DFT results

Compound; Space group; System; Method; Remark; Result; experiment
H2NiO2; No. 12; -; LDA+U; -; maximum site-projected spin moment 1.716 Bohr magnetons; H2NiO2 (beta, brucite type, P-3m1): ordered moment 2 μB (powder, for Ni, neutron diffraction)
CsFeS2; Immm; +0.5% uniaxial strain along [010]; MACE-MPA-0 (machine-learned potential); -; volume 27.1 Å³ per atom; unstrained CsFeS2 (Immm): volume 28.79 Å³/atom (diffraction)
ordered Si0.5Ge0.5; No. 194; -; DFT-PBEsol; -; "density of states within about 0.2 eV of the Fermi energy 0.367 states/eV per atom; modulus of rigidity (Hill average) 28.41 GPa; Hill-averaged Young's modulus 76.38 GPa; relative total energy (Imm2 phase taken as zero) 259.1 meV/atom"; -
CaF2 (calcium fluoride); No. 225; ε_biax = +1% in the (001) plane; DFT-PBEsol; -; "crystallographic density Dx 3.199 g/cm³; mean nearest-neighbor separation 2.361 Å; shortest Ca–X distance (X in the first shell) 2.361 Å; largest Ca–ligand distance in the first coordination shell 2.361 Å; (001) out-of-plane strain -0.565 %"; unstrained CaF2 (Fm-3m): density 3.179 g/cm³ (298 K, given as specific gravity)
HgSc2S4 (mercury scandium sulfide); No. 111; same cell size and shape as HgGa2S4; HSEsol; -; calculated Eg (direct) 2.192 eV; -
In2ScBN4; No. 156; -; DFT-r2SCAN; -; calculated Eg 0.95 eV; -
BiNa2SbO4; No. 1; -; DFT-PBE; -; conduction-band effective mass 0.47 m₀; -
TaMoS4 (tantalum molybdenum sulfide); No. 164; -; r2SCAN+D3(BJ); -; "crystallographic density Dx 6.005 g/cm³; mean nearest-neighbor separation 2.434 Å; lattice parameter a 3.248 Å; c-axis lattice parameter 24.52 Å; Mo-site bond length averaged over the 6 nearest neighbours 2.419 Å"; -
ZrSe2 (zirconium diselenide); No. 164; -1.5% strain applied along the [11-20] axis; DFT (LDA); -; volume 23.8 Å³ per atom; -
RbOH (rubidium hydroxide); No. 63; shear strain of +1.5% between the [010] and [001] directions; DFT-r2SCAN; -; "hole effective mass (harmonic mean over directions) 2.030 m₀; total energy per atom referenced to zero strain 0.059 meV/atom; shear stress σs 0.078 GPa"; -
Na2MnFeF6 (sodium manganese iron fluoride); No. 12; -; HSE03; not the ground state; net spin moment 0.90 Bohr magnetons per atom; -
HfTi8 intermetallic; No. 38; ε_biax = -1% in the (001) plane; PET-MAD-S 1.6 (machine-learned potential); -; "total energy per atom referenced to zero strain 2.302 meV/atom; mean in-plane stress σ∥ (positive = tensile) -2.109 GPa"; -
CaMn2Al2O7; C2/c; -; PBE+U; -; "lattice parameter a 13.41 Å; lattice parameter b 8.944 Å; c-axis lattice parameter 5.688 Å; conventional unit cell angle β 103.2 °"; -
zinc-blende hafnium mononitride; -; -; WC; doubtful: it includes the strain energy of another functional's geometry; relative total energy (P63/mmc phase taken as zero) 299.0 meV/atom; -
Y6ScAlN8 (yttrium scandium aluminum nitride); No. 12; -; PET-OMAD-S (machine-learned potential); without LO-TO splitting; ω_max(Γ) 605 cm⁻¹; -
MoRh3; Pm-3m; -; DFT-PBEsol; -; E_f -0.21 eV atom⁻¹; -